Simulation summary

Y2BaO4 (Cmcm) by GGA-PBEsol => average volume per atom 15.4 Å³ per atom
ordered Al0.5Ga0.5P (P-4m2), superlattice with 3/3 periodicity by GFN1-xTB (tight binding) => average volume per atom 21.9 Å³ per atom
Al4InP3N2 (R3m) by GGA-PBEsol => average volume per atom 17.0 Å³ per atom
ordered Zr3Mo0.5W1.5 (Amm2) by HISS (remark: doubtful: this method may have relaxed the cell to another structure than the given one) => average volume per atom 20.3 Å³ per atom
Ti6O (P-31m), under uniaxial strain of +1% in the [11-20] direction by r²SCAN => average volume per atom 15.3 Å³ per atom; vs lab value: unstrained Ti6O (P-31m): volume 15.43 Å³/atom (diffraction)
IrTi3 (Cmcm) by DFT-LDA => average volume per atom 14.8 Å³ per atom; vs lab value: IrTi3 (Pm-3n): volume 15.64 Å³/atom (diffraction)
InSc4AlN6 (P3m1) by GGA-PBEsol => average volume per atom 10.9 Å³ per atom
HgAlAsSe (R3m) by SevenNet-0+D3(BJ) (machine-learned potential) => average volume per atom 25.5 Å³ per atom